Relaxed structures from a DFT study of Mo on Sb's site in Sb2Se3 (Pnma)

They can include metastable forms and reference structures, such as a clean host or a free molecule. Learned potentials proposed many of the starting structures, and made any amorphous part.

A periodic cell (MoSb23Se36, charge -3, atomic moments summing to 2 μB), relaxed in r2SCAN+rVV10 with forces of up to 0.25 eV/Å left:
60
Lattice="0 0 -11.609 0 -11.9659 0 -12.0115 0 0" pbc="T T T"
Sb -4.064 -8.993 -11.274
Sb -4.067 -0.93 -11.257
Sb -4.303 -4.938 -11.182
Se -10.484 -9.041 -11.055
Se -10.543 -5.038 -10.979
Se -10.512 -1.048 -11.022
Se -6.751 -9.119 -10.283
Se -6.715 -0.787 -10.302
Se -6.671 -4.977 -10.083
Sb -11.801 -10.985 -9.661
Sb -11.765 -3.02 -9.653
Sb -11.777 -7.072 -9.629
Se -3.449 -10.929 -9.415
Se -3.499 -7.01 -9.395
Se -3.556 -2.921 -9.373
Se -9.576 -10.991 -8.118
Se -9.532 -7.053 -8.126
Se -9.518 -3.007 -8.123
Sb -5.715 -10.93 -7.849
Sb -5.665 -6.973 -7.81
Sb -5.728 -2.949 -7.756
Se -0.642 -5.026 -7.378
Se -0.665 -9 -7.277
Se -0.666 -0.99 -7.312
Se -4.494 -8.965 -6.456
Se -4.524 -4.954 -6.49
Se -4.503 -0.929 -6.473
Sb -10.269 -8.996 -6.268
Sb -10.277 -5.021 -6.317
Sb -10.275 -1.042 -6.305
Sb -1.728 -10.965 -5.293
Sb -1.748 -6.988 -5.314
Sb -1.741 -2.989 -5.325
Se -7.551 -10.98 -5.175
Se -7.58 -7.033 -5.118
Se -7.56 -2.928 -5.115
Se -11.344 -6.972 -4.361
Se -11.329 -3.034 -4.401
Se -11.339 -10.987 -4.301
Sb -6.377 -9.01 -3.786
Sb -6.356 -0.974 -3.768
Sb -6.436 -4.999 -3.691
Se -2.477 -8.949 -3.52
Se -2.458 -4.959 -3.509
Se -2.43 -1.034 -3.521
Se -8.595 -4.951 -2.204
Se -8.459 -9.169 -2.065
Se -8.448 -0.793 -2.051
Sb -0.234 -8.921 -1.912
Sb -0.232 -4.944 -1.893
Sb -0.191 -1.06 -1.896
Se -5.307 -10.951 -1.47
Se -5.376 -6.944 -1.528
Se -5.371 -2.99 -1.521
Se -1.509 -10.923 -0.634
Se -1.537 -6.963 -0.621
Se -1.574 -2.935 -0.561
Mo -7.502 -10.95 -0.356
Sb -7.752 -7.094 -0.38
Sb -7.784 -2.891 -0.393

A periodic cell (MoSb23Se36, charge -2, atomic moments summing to 1.5 μB), relaxed in r2SCAN+rVV10 with forces of up to 0.28 eV/Å left:
60
Lattice="0 0 -11.609 0 -11.9659 0 -12.0115 0 0" pbc="T T T"
Sb -4.094 -8.982 -11.291
Sb -4.103 -0.918 -11.271
Sb -4.303 -4.935 -11.178
Se -10.465 -9.086 -11.03
Se -10.524 -5.056 -10.974
Se -10.52 -1.057 -10.997
Se -6.71 -9.11 -10.317
Se -6.72 -0.775 -10.32
Se -6.66 -4.967 -10.093
Sb -11.767 -11.013 -9.64
Sb -11.712 -7.072 -9.622
Sb -11.731 -3.042 -9.633
Se -3.456 -10.927 -9.424
Se -3.508 -7.004 -9.407
Se -3.56 -2.912 -9.382
Se -9.564 -11.011 -8.092
Se -9.507 -7.053 -8.107
Se -9.52 -3.027 -8.102
Sb -5.687 -10.919 -7.825
Sb -5.663 -6.962 -7.815
Sb -5.711 -2.944 -7.759
Se -0.64 -5.046 -7.363
Se -0.649 -9.014 -7.29
Se -0.661 -1.022 -7.31
Se -4.482 -8.948 -6.461
Se -4.521 -4.95 -6.49
Se -4.493 -0.938 -6.468
Sb -10.262 -9.018 -6.261
Sb -10.28 -5.037 -6.287
Sb -10.272 -1.055 -6.279
Sb -1.728 -10.985 -5.326
Sb -1.747 -7.008 -5.324
Sb -1.749 -3.008 -5.349
Se -7.543 -10.972 -5.19
Se -7.589 -7.024 -5.13
Se -7.577 -2.917 -5.122
Se -11.348 -3.048 -4.386
Se -11.344 -11.004 -4.32
Se -11.355 -6.989 -4.347
Sb -6.399 -8.999 -3.787
Sb -6.37 -0.974 -3.767
Sb -6.463 -4.991 -3.729
Se -2.467 -8.982 -3.534
Se -2.482 -4.993 -3.532
Se -2.456 -1.041 -3.544
Se -8.596 -4.951 -2.214
Se -8.471 -9.148 -2.079
Se -8.461 -0.773 -2.055
Sb -0.252 -8.936 -1.928
Sb -0.285 -4.974 -1.93
Sb -0.259 -1.054 -1.919
Se -5.311 -10.947 -1.478
Se -5.382 -6.931 -1.53
Se -5.388 -2.972 -1.523
Se -1.513 -10.941 -0.649
Se -1.535 -6.98 -0.626
Se -1.585 -2.947 -0.594
Mo -7.507 -10.927 -0.368
Sb -7.749 -7.053 -0.407
Sb -7.765 -2.86 -0.396

A periodic cell (MoSb23Se36, atomic moments summing to 2.5 μB), relaxed in r2SCAN+rVV10 with forces of up to 0.19 eV/Å left:
60
Lattice="0 0 -11.609 0 -11.9659 0 -12.0115 0 0" pbc="T T T"
Sb -4.223 -8.941 -11.261
Sb -4.296 -4.927 -11.162
Sb -4.23 -0.931 -11.245
Se -10.429 -9.092 -10.978
Se -10.49 -5.056 -10.97
Se -10.478 -1.068 -10.957
Se -6.702 -9.075 -10.328
Se -6.708 -0.794 -10.328
Se -6.662 -4.959 -10.093
Sb -11.675 -11.036 -9.622
Sb -11.643 -7.066 -9.632
Sb -11.694 -3.059 -9.618
Se -3.474 -10.928 -9.41
Se -3.518 -6.996 -9.39
Se -3.553 -2.904 -9.367
Se -9.522 -3.038 -8.053
Se -9.513 -11.017 -8.036
Se -9.493 -7.032 -8.049
Sb -5.625 -10.914 -7.79
Sb -5.658 -6.941 -7.788
Sb -5.699 -2.941 -7.756
Se -0.643 -9.003 -7.275
Se -0.646 -5.033 -7.304
Se -0.65 -1.03 -7.282
Se -4.514 -4.93 -6.469
Se -4.461 -8.924 -6.431
Se -4.478 -0.935 -6.435
Sb -10.275 -5.042 -6.254
Sb -10.268 -9.033 -6.238
Sb -10.273 -1.06 -6.241
Sb -1.733 -10.981 -5.35
Sb -1.744 -7.004 -5.345
Sb -1.747 -3.002 -5.349
Se -7.542 -10.958 -5.179
Se -7.572 -7.005 -5.134
Se -7.584 -2.929 -5.138
Se -11.362 -11.003 -4.302
Se -11.375 -6.999 -4.303
Se -11.374 -3.038 -4.317
Sb -6.376 -8.984 -3.79
Sb -6.447 -4.971 -3.771
Sb -6.383 -0.959 -3.787
Se -2.478 -8.994 -3.535
Se -2.527 -5.002 -3.543
Se -2.479 -1.014 -3.541
Se -8.596 -4.945 -2.248
Se -8.472 -9.112 -2.113
Se -8.481 -0.784 -2.085
Sb -0.293 -8.967 -1.992
Sb -0.362 -4.984 -1.973
Sb -0.306 -1.001 -1.969
Se -5.266 -10.944 -1.549
Se -5.38 -6.917 -1.512
Se -5.387 -2.981 -1.502
Se -1.482 -10.956 -0.632
Se -1.522 -6.994 -0.623
Se -1.543 -2.966 -0.621
Mo -7.491 -10.918 -0.456
Sb -7.762 -6.995 -0.44
Sb -7.771 -2.905 -0.439

A periodic cell (MoSb23Se36, charge +2, atomic moments summing to 0.9 μB), relaxed in r2SCAN+rVV10 with forces of up to 0.22 eV/Å left:
60
Lattice="0 0 -11.609 0 -11.9659 0 -12.0115 0 0" pbc="T T T"
Sb -4.305 -4.967 -11.226
Sb -4.142 -8.895 -11.078
Se -10.438 -9.013 -10.981
Se -10.486 -5.025 -11.011
Se -10.469 -1.049 -10.978
Sb -4.153 -1.046 -11.046
Se -6.715 -9.204 -10.409
Se -6.72 -0.757 -10.385
Se -6.662 -4.997 -10.094
Sb -11.662 -10.995 -9.664
Sb -11.652 -7.02 -9.662
Sb -11.686 -3.022 -9.662
Se -3.472 -10.966 -9.279
Se -3.527 -7.039 -9.304
Se -3.56 -2.931 -9.281
Se -9.529 -10.982 -8.036
Se -9.518 -6.986 -8.039
Se -9.543 -3.01 -8.045
Sb -5.718 -10.948 -7.797
Sb -5.761 -6.958 -7.756
Sb -5.803 -3.001 -7.747
Se -0.675 -8.962 -7.284
Se -0.676 -4.987 -7.265
Se -0.683 -1 -7.288
Se -4.526 -4.967 -6.53
Se -4.534 -8.959 -6.389
Se -4.572 -0.977 -6.392
Sb -10.313 -8.992 -6.253
Sb -10.303 -4.998 -6.25
Sb -10.319 -1.015 -6.254
Sb -1.745 -6.964 -5.354
Sb -1.749 -2.976 -5.362
Sb -1.746 -10.954 -5.344
Se -7.604 -10.987 -5.21
Se -7.551 -7.002 -5.118
Se -7.572 -3.006 -5.142
Se -11.387 -10.97 -4.295
Se -11.404 -6.96 -4.268
Se -11.401 -3.008 -4.285
Sb -6.298 -9.01 -3.999
Sb -6.317 -0.995 -4.005
Sb -6.36 -4.987 -3.691
Se -2.584 -4.969 -3.557
Se -2.495 -8.96 -3.54
Se -2.505 -0.986 -3.544
Se -8.547 -4.978 -2.234
Se -8.297 -9.25 -2.037
Sb -0.337 -8.94 -1.978
Sb -0.439 -4.96 -1.993
Sb -0.35 -0.973 -1.966
Se -8.322 -0.734 -2.014
Se -5.067 -10.979 -1.826
Se -5.31 -6.947 -1.463
Se -5.335 -3.025 -1.465
Mo -7.051 -10.972 -0.694
Se -1.508 -10.927 -0.598
Se -1.566 -6.976 -0.594
Se -1.584 -2.92 -0.592
Sb -7.723 -7.022 -0.43
Sb -7.743 -2.954 -0.432

A periodic cell (MoSb23Se36, charge -3), relaxed in r2SCAN+rVV10:
60
Lattice="0 0 -11.609 0 -11.9659 0 -12.0115 0 0" pbc="T T T"
Sb -4.335 -9.449 -11.408
Se -10.047 -0.204 -11.343
Sb -4.164 -1.355 -11.186
Sb -4.434 -5.361 -11.147
Se -10.493 -8.635 -10.926
Se -10.393 -4.769 -10.907
Se -6.81 -9.667 -10.374
Se -6.713 -5.322 -9.948
Se -6.507 -1.107 -9.934
Sb -11.517 -2.649 -9.801
Sb -11.638 -10.677 -9.68
Sb -11.735 -6.667 -9.661
Se -3.352 -11.223 -9.459
Se -3.586 -7.397 -9.503
Se -3.467 -3.335 -9.382
Se -9.527 -10.666 -7.985
Se -9.557 -6.734 -7.99
Se -9.44 -2.694 -8.003
Sb -5.668 -3.341 -7.878
Sb -5.519 -11.211 -7.848
Sb -5.658 -7.297 -7.819
Se -0.689 -4.686 -7.262
Se -0.711 -8.684 -7.174
Se -0.682 -0.701 -7.22
Se -4.536 -5.321 -6.484
Se -4.429 -1.295 -6.523
Se -4.323 -9.177 -6.41
Sb -10.272 -0.712 -6.255
Sb -10.288 -8.65 -6.174
Sb -10.303 -4.655 -6.244
Sb -1.742 -6.637 -5.387
Se -7.393 -11.295 -5.28
Sb -1.731 -10.58 -5.344
Sb -1.737 -2.63 -5.339
Se -7.505 -7.454 -5.128
Se -7.545 -3.368 -5.132
Se -11.351 -2.735 -4.282
Se -11.356 -10.686 -4.205
Se -11.401 -6.673 -4.217
Sb -6.255 -1.375 -3.894
Sb -6.356 -9.409 -3.696
Sb -6.561 -5.384 -3.624
Se -2.507 -8.671 -3.492
Se -2.539 -4.674 -3.494
Se -2.507 -0.751 -3.51
Se -8.546 -1.026 -2.518
Se -8.705 -5.504 -2.208
Sb -0.264 -0.659 -2.086
Se -8.449 -9.635 -1.988
Sb -0.293 -8.642 -2.038
Sb -0.343 -4.685 -2.014
Se -5.425 -11.437 -1.496
Se -5.427 -7.324 -1.499
Se -5.535 -3.218 -1.476
Se -1.41 -10.691 -0.634
Se -1.489 -6.668 -0.593
Se -1.367 -2.644 -0.514
Sb -7.896 -2.501 -0.492
Sb -7.854 -7.453 -0.448
Mo -7.709 -11.686 -0.308

A periodic cell (MoSb23Se36, charge +3), relaxed in HSE06:
60
Lattice="0 0 -11.609 0 -11.9659 0 -12.0115 0 0" pbc="T T T"
Sb -4.292 -4.964 -11.305
Sb -4.157 -8.895 -11.09
Se -10.456 -9.002 -10.971
Se -10.478 -5.032 -11.005
Se -10.476 -1.05 -10.967
Sb -4.164 -1.035 -11.05
Se -6.722 -9.214 -10.449
Se -6.728 -0.736 -10.425
Se -6.666 -5.006 -10.199
Sb -11.624 -10.994 -9.652
Sb -11.604 -7.012 -9.626
Sb -11.622 -3.027 -9.632
Se -3.529 -10.964 -9.289
Se -3.601 -7.031 -9.336
Se -3.628 -2.941 -9.314
Se -9.544 -10.981 -8.002
Se -9.518 -6.984 -8
Se -9.534 -3.012 -8.007
Sb -5.726 -10.948 -7.785
Sb -5.763 -6.965 -7.738
Sb -5.799 -2.999 -7.728
Se -0.667 -8.957 -7.273
Se -0.659 -4.983 -7.253
Se -0.669 -1.007 -7.278
Se -4.536 -4.972 -6.546
Se -4.58 -8.966 -6.388
Se -4.624 -0.979 -6.387
Sb -10.335 -8.992 -6.246
Sb -10.322 -4.999 -6.231
Sb -10.337 -1.015 -6.246
Sb -1.725 -6.96 -5.363
Sb -1.728 -2.971 -5.366
Sb -1.723 -10.946 -5.342
Se -7.631 -10.981 -5.187
Se -7.542 -6.989 -5.083
Se -7.558 -3.009 -5.115
Se -11.392 -10.971 -4.302
Se -11.419 -6.962 -4.275
Se -11.416 -3.009 -4.287
Sb -6.327 -9.015 -3.996
Sb -6.346 -0.987 -4.004
Sb -6.334 -4.987 -3.698
Se -2.506 -8.962 -3.572
Se -2.591 -4.97 -3.586
Se -2.515 -0.977 -3.576
Se -8.491 -4.973 -2.187
Se -8.26 -9.27 -1.999
Sb -0.406 -8.942 -1.975
Sb -0.502 -4.959 -2.002
Sb -0.415 -0.972 -1.969
Se -8.264 -0.726 -1.974
Se -5.123 -10.984 -1.778
Se -5.3 -6.957 -1.478
Se -5.32 -3.008 -1.475
Mo -7.084 -10.968 -0.683
Se -1.528 -10.931 -0.598
Se -1.579 -6.978 -0.586
Se -1.59 -2.921 -0.585
Sb -7.671 -6.972 -0.426
Sb -7.682 -2.996 -0.417

A periodic cell (MoSb23Se36, charge +2, net moment 1 μB), relaxed in HSE06 with forces of up to 0.11 eV/Å left:
60
Lattice="0 0 -11.609 0 -11.9659 0 -12.0115 0 0" pbc="T T T"
Sb -4.335 -4.963 -11.273
Sb -4.157 -8.895 -11.085
Se -10.449 -9.002 -10.963
Se -10.485 -5.025 -10.989
Se -10.473 -1.055 -10.959
Sb -4.167 -1.034 -11.05
Se -6.694 -9.21 -10.414
Se -6.701 -0.751 -10.396
Se -6.642 -4.997 -10.11
Sb -11.624 -10.997 -9.649
Sb -11.62 -7.014 -9.638
Sb -11.647 -3.031 -9.642
Se -3.491 -10.961 -9.299
Se -3.552 -7.043 -9.334
Se -3.581 -2.923 -9.314
Se -9.541 -10.984 -8.007
Se -9.527 -6.987 -8.013
Se -9.547 -3.012 -8.018
Sb -5.68 -10.946 -7.785
Sb -5.73 -6.949 -7.78
Sb -5.764 -3.007 -7.769
Se -0.664 -8.962 -7.272
Se -0.66 -4.986 -7.255
Se -0.668 -1.002 -7.275
Se -4.528 -4.969 -6.546
Se -4.557 -8.95 -6.39
Se -4.598 -0.986 -6.389
Sb -10.327 -8.994 -6.25
Sb -10.314 -5.001 -6.246
Sb -10.33 -1.021 -6.247
Sb -1.725 -10.951 -5.35
Sb -1.727 -6.964 -5.361
Sb -1.729 -2.973 -5.364
Se -7.607 -10.988 -5.201
Se -7.551 -6.996 -5.114
Se -7.568 -3.008 -5.133
Se -11.392 -10.971 -4.309
Se -11.413 -6.964 -4.286
Se -11.408 -3.009 -4.301
Sb -6.344 -9.008 -3.991
Sb -6.356 -0.999 -3.996
Sb -6.396 -4.991 -3.69
Se -2.488 -8.964 -3.567
Se -2.57 -4.971 -3.581
Se -2.494 -0.981 -3.571
Se -8.531 -4.979 -2.199
Se -8.267 -9.247 -2.01
Sb -0.374 -8.942 -1.992
Sb -0.471 -4.959 -2.004
Sb -0.385 -0.971 -1.978
Se -8.28 -0.738 -1.991
Se -5.086 -10.977 -1.82
Se -5.355 -3.016 -1.453
Se -5.337 -6.951 -1.45
Mo -7.024 -10.972 -0.683
Se -1.5 -10.93 -0.615
Se -1.555 -6.978 -0.606
Se -1.569 -2.925 -0.604
Sb -7.721 -7.032 -0.417
Sb -7.736 -2.952 -0.424

A periodic cell (MoSb23Se36, charge +1, net moment 2 μB), relaxed in HSE06:
60
Lattice="0 0 -11.609 0 -11.9659 0 -12.0115 0 0" pbc="T T T"
Sb -4.337 -4.946 -11.231
Sb -4.172 -0.991 -11.193
Sb -4.292 -8.926 -11.102
Se -10.445 -9.053 -10.97
Se -10.486 -5.048 -10.97
Se -10.48 -1.069 -10.941
Se -6.648 -0.791 -10.387
Se -6.784 -9.148 -10.338
Se -6.655 -4.96 -10.115
Sb -11.632 -11.024 -9.623
Sb -11.608 -7.046 -9.629
Sb -11.647 -3.055 -9.605
Se -3.508 -10.956 -9.373
Se -3.572 -7.021 -9.395
Se -3.567 -2.914 -9.369
Se -9.531 -11.004 -8.008
Se -9.511 -7.018 -8.018
Se -9.531 -3.033 -8.019
Sb -5.642 -10.932 -7.768
Sb -5.704 -6.955 -7.75
Sb -5.696 -2.973 -7.793
Se -0.642 -8.99 -7.265
Se -0.64 -5.014 -7.275
Se -0.646 -1.023 -7.279
Se -4.485 -8.936 -6.456
Se -4.511 -4.955 -6.527
Se -4.559 -0.965 -6.381
Sb -10.3 -9.016 -6.238
Sb -10.298 -5.032 -6.244
Sb -10.306 -1.045 -6.241
Sb -1.719 -6.989 -5.357
Sb -1.719 -10.967 -5.349
Sb -1.723 -2.989 -5.349
Se -7.561 -10.936 -5.178
Se -7.532 -6.977 -5.151
Se -7.576 -2.955 -5.124
Se -11.378 -10.993 -4.316
Se -11.39 -6.992 -4.306
Se -11.386 -3.031 -4.316
Sb -6.429 -0.952 -3.873
Sb -6.359 -8.959 -3.839
Sb -6.432 -4.968 -3.734
Se -2.476 -8.984 -3.57
Se -2.528 -4.993 -3.575
Se -2.474 -1.002 -3.566
Se -8.557 -4.959 -2.222
Se -8.362 -9.127 -2.102
Sb -0.353 -8.961 -1.995
Sb -0.421 -4.984 -1.989
Sb -0.356 -0.992 -1.978
Se -8.41 -0.75 -2.006
Se -5.219 -10.973 -1.648
Se -5.389 -6.932 -1.472
Se -5.382 -2.983 -1.483
Se -1.483 -10.953 -0.629
Mo -7.293 -10.935 -0.559
Se -1.539 -6.994 -0.625
Se -1.54 -2.961 -0.624
Sb -7.776 -6.977 -0.469
Sb -7.73 -2.909 -0.397

A periodic cell (MoSb23Se36, net moment 3 μB), relaxed in HSE06:
60
Lattice="0 0 -11.609 0 -11.9659 0 -12.0115 0 0" pbc="T T T"
Sb -4.253 -8.948 -11.284
Sb -4.267 -0.91 -11.273
Sb -4.31 -4.923 -11.166
Se -10.435 -9.086 -10.957
Se -10.492 -5.054 -10.949
Se -10.484 -1.062 -10.941
Se -6.679 -9.078 -10.328
Se -6.694 -0.8 -10.323
Se -6.648 -4.96 -10.104
Sb -11.642 -11.035 -9.606
Sb -11.606 -7.062 -9.611
Sb -11.653 -3.062 -9.598
Se -3.504 -10.926 -9.445
Se -3.537 -6.995 -9.425
Se -3.569 -2.901 -9.406
Se -9.528 -11.017 -8.008
Se -9.504 -7.035 -8.017
Se -9.531 -3.036 -8.021
Sb -5.59 -10.913 -7.798
Sb -5.623 -6.938 -7.817
Sb -5.654 -2.942 -7.784
Se -0.629 -9.001 -7.261
Se -0.624 -5.03 -7.294
Se -0.635 -1.03 -7.267
Se -4.465 -8.924 -6.45
Se -4.524 -4.933 -6.48
Se -4.479 -0.938 -6.453
Sb -10.281 -9.038 -6.227
Sb -10.284 -5.045 -6.244
Sb -10.286 -1.062 -6.23
Sb -1.717 -10.979 -5.36
Sb -1.725 -7.002 -5.355
Sb -1.728 -2.997 -5.355
Se -7.537 -10.96 -5.158
Se -7.561 -7.002 -5.131
Se -7.576 -2.937 -5.13
Se -11.375 -11.002 -4.316
Se -11.385 -7.001 -4.319
Se -11.381 -3.039 -4.333
Sb -6.41 -8.982 -3.775
Sb -6.482 -4.974 -3.764
Sb -6.417 -0.966 -3.772
Se -2.469 -8.99 -3.569
Se -2.505 -5.002 -3.573
Se -2.469 -1.015 -3.574
Se -8.576 -4.948 -2.207
Se -8.442 -9.105 -2.081
Se -8.444 -0.799 -2.056
Sb -0.335 -8.965 -2.006
Sb -0.39 -4.983 -1.989
Sb -0.345 -1.002 -1.988
Se -5.296 -10.934 -1.54
Se -5.403 -6.92 -1.496
Se -5.407 -2.979 -1.485
Se -1.475 -10.96 -0.648
Se -1.513 -6.989 -0.64
Se -1.533 -2.971 -0.64
Mo -7.508 -10.921 -0.421
Sb -7.752 -7.002 -0.43
Sb -7.759 -2.905 -0.427

A periodic cell (MoSb23Se36, charge -1, net moment 2 μB), relaxed in HSE06:
60
Lattice="0 0 -11.609 0 -11.9659 0 -12.0115 0 0" pbc="T T T"
Sb -4.264 -8.985 -11.308
Sb -4.149 -0.946 -11.29
Sb -4.311 -4.941 -11.17
Se -10.463 -9.068 -10.959
Se -10.517 -5.038 -10.955
Se -10.496 -1.034 -10.984
Se -6.687 -9.087 -10.319
Se -6.681 -0.792 -10.336
Se -6.643 -4.977 -10.096
Sb -11.694 -11.031 -9.594
Sb -11.626 -7.044 -9.601
Sb -11.688 -3.026 -9.626
Se -3.483 -10.945 -9.453
Se -3.54 -7.01 -9.43
Se -3.564 -2.913 -9.404
Se -9.544 -3.008 -8.051
Se -9.549 -11.025 -8.041
Se -9.49 -7.027 -8.047
Sb -5.589 -10.931 -7.821
Sb -5.618 -6.948 -7.817
Sb -5.675 -2.952 -7.799
Se -0.624 -9.002 -7.297
Se -0.614 -5.008 -7.333
Se -0.65 -1.023 -7.258
Se -4.465 -8.946 -6.459
Se -4.532 -4.935 -6.486
Se -4.493 -0.953 -6.46
Sb -10.283 -5.037 -6.27
Sb -10.288 -1.049 -6.25
Sb -10.282 -9.011 -6.242
Sb -1.718 -6.987 -5.36
Sb -1.708 -10.969 -5.337
Sb -1.723 -2.985 -5.314
Se -7.543 -10.98 -5.159
Se -7.567 -7.018 -5.132
Se -7.572 -2.947 -5.126
Se -11.361 -6.993 -4.364
Se -11.361 -10.976 -4.319
Se -11.363 -3.042 -4.332
Sb -6.429 -9.002 -3.768
Sb -6.409 -0.987 -3.777
Sb -6.495 -4.991 -3.741
Se -2.448 -8.949 -3.565
Se -2.471 -5.013 -3.553
Se -2.466 -1.007 -3.564
Se -8.582 -4.955 -2.186
Se -8.457 -9.119 -2.073
Sb -0.309 -8.914 -1.97
Sb -0.341 -5.029 -1.956
Se -8.44 -0.812 -2.049
Sb -0.339 -0.993 -1.917
Se -5.297 -10.957 -1.512
Se -5.412 -6.934 -1.494
Se -5.392 -2.981 -1.486
Se -1.506 -10.951 -0.649
Se -1.534 -6.988 -0.617
Se -1.559 -2.933 -0.618
Mo -7.516 -10.94 -0.398
Sb -7.774 -7.017 -0.43
Sb -7.738 -2.858 -0.382

A periodic cell (MoSb23Se36, charge -2, net moment 1 μB), relaxed in HSE06 with forces of up to 0.11 eV/Å left:
60
Lattice="0 0 -11.609 0 -11.9659 0 -12.0115 0 0" pbc="T T T"
Sb -4.111 -8.987 -11.303
Sb -4.119 -0.909 -11.293
Sb -4.315 -4.93 -11.182
Se -10.482 -9.061 -11.01
Se -10.532 -5.051 -10.957
Se -10.523 -1.046 -10.99
Se -6.679 -9.097 -10.315
Se -6.685 -0.787 -10.322
Se -6.638 -4.967 -10.095
Sb -11.729 -11.016 -9.644
Sb -11.677 -7.071 -9.606
Sb -11.692 -3.043 -9.623
Se -3.479 -10.93 -9.45
Se -3.518 -6.997 -9.429
Se -3.566 -2.91 -9.41
Se -9.574 -11.016 -8.078
Se -9.52 -7.066 -8.078
Se -9.535 -3.023 -8.078
Sb -5.647 -10.917 -7.853
Sb -5.624 -6.951 -7.84
Sb -5.671 -2.94 -7.796
Se -0.612 -5.043 -7.373
Se -0.642 -9.015 -7.284
Se -0.648 -1.016 -7.302
Se -4.488 -8.95 -6.481
Se -4.532 -4.938 -6.501
Se -4.501 -0.931 -6.489
Sb -10.285 -9.031 -6.261
Sb -10.292 -5.044 -6.28
Sb -10.292 -1.063 -6.277
Sb -1.72 -3 -5.354
Sb -1.703 -10.983 -5.331
Sb -1.721 -7.005 -5.337
Se -7.549 -10.974 -5.161
Se -7.569 -7.02 -5.126
Se -7.569 -2.928 -5.121
Se -11.354 -6.993 -4.373
Se -11.348 -3.056 -4.403
Se -11.355 -11.009 -4.328
Sb -6.434 -9.003 -3.768
Sb -6.419 -0.98 -3.755
Sb -6.499 -4.995 -3.71
Se -2.451 -8.969 -3.566
Se -2.451 -4.993 -3.563
Se -2.448 -1.05 -3.577
Se -8.582 -4.948 -2.174
Se -8.45 -9.124 -2.052
Se -8.444 -0.796 -2.035
Sb -0.316 -8.918 -1.916
Sb -0.332 -4.982 -1.915
Sb -0.329 -1.069 -1.904
Se -5.29 -10.94 -1.471
Se -5.401 -6.93 -1.51
Se -5.398 -2.969 -1.496
Se -1.53 -10.945 -0.658
Se -1.569 -6.993 -0.631
Se -1.596 -2.97 -0.609
Mo -7.509 -10.926 -0.359
Sb -7.732 -7.062 -0.39
Sb -7.743 -2.849 -0.382

A periodic cell (MoSb23Se36, charge -3), relaxed in HSE06 with forces of up to 0.11 eV/Å left:
60
Lattice="0 0 -11.609 0 -11.9659 0 -12.0115 0 0" pbc="T T T"
Sb -4.096 -8.997 -11.362
Sb -4.099 -0.916 -11.307
Sb -4.355 -4.942 -11.12
Se -10.528 -9.037 -10.96
Se -10.516 -1.031 -10.955
Se -10.529 -5.039 -10.931
Se -6.724 -9.164 -10.461
Se -6.681 -0.731 -10.406
Se -6.705 -5.011 -10.123
Sb -11.706 -11.015 -9.593
Sb -11.704 -7.043 -9.58
Sb -11.703 -3.024 -9.624
Se -3.476 -10.899 -9.459
Se -3.588 -7.029 -9.412
Se -3.592 -2.935 -9.391
Se -9.554 -10.988 -8.065
Se -9.534 -7.011 -8.063
Se -9.558 -2.993 -8.056
Sb -5.561 -10.867 -7.767
Sb -5.618 -7.076 -7.706
Sb -5.641 -2.971 -7.655
Se -0.625 -8.995 -7.295
Se -0.63 -5.016 -7.324
Se -0.651 -0.998 -7.294
Se -4.411 -8.991 -6.401
Se -4.528 -4.985 -6.443
Se -4.459 -0.996 -6.448
Sb -10.256 -8.973 -6.272
Sb -10.307 -4.978 -6.232
Sb -10.301 -1.022 -6.246
Sb -1.795 -2.993 -5.358
Sb -1.725 -10.97 -5.339
Sb -1.729 -6.975 -5.338
Se -7.563 -10.974 -5.187
Se -7.593 -7.063 -5.099
Se -7.599 -2.939 -5.12
Se -11.357 -6.972 -4.358
Se -11.373 -3.002 -4.372
Se -11.373 -10.973 -4.309
Sb -6.468 -9.042 -3.751
Sb -6.455 -5.002 -3.805
Sb -6.415 -0.998 -3.815
Se -2.445 -8.956 -3.555
Se -2.445 -4.973 -3.558
Se -2.457 -1.021 -3.574
Se -8.539 -4.936 -2.209
Se -8.477 -9.207 -2.046
Sb -0.273 -4.949 -1.953
Sb -0.298 -1.004 -1.973
Se -8.419 -0.779 -2.047
Sb -0.305 -8.912 -1.94
Se -5.384 -6.959 -1.542
Se -5.367 -2.979 -1.482
Se -5.309 -10.967 -1.377
Se -1.51 -10.945 -0.701
Se -1.541 -6.919 -0.686
Se -1.543 -2.963 -0.662
Sb -7.72 -7.056 -0.456
Sb -7.715 -2.861 -0.425
Mo -7.5 -10.955 -0.317
